crystal & space group & functional & result & observed \\
\hline
Cs2ZrSnTe4 & C2/c & r²SCAN+rVV10 & energy of formation -1.0 eV per atom & - \\
CsHBr2 & I4/mcm & G0W0@r²SCAN (with r²SCAN's spin-orbit coupling added) & theoretical least direct gap by G0W0 with spin-orbit coupling 7.19 eV; theoretical excess of the least direct gap over the band gap by G0W0 with spin-orbit coupling 0.00 eV & - \\
CaGa2Ge2O8 & P-1 & DFT-r2SCAN & density-of-states mass of the electrons 0.36 mₑ; electron mass in the lightest direction 0.34 mₑ; electron mass in the heaviest direction 0.39 mₑ; electrons' distance to the next band at their edge 3.37 eV; density-of-states mass of the holes 12.37 mₑ; hole mass in the lightest direction 3.23 mₑ & - \\
Li2O & P63mc & DFT-HSE06 & theoretical band gap 6.3 eV & Li2O (Fm-3m): band gap 8.0 eV \\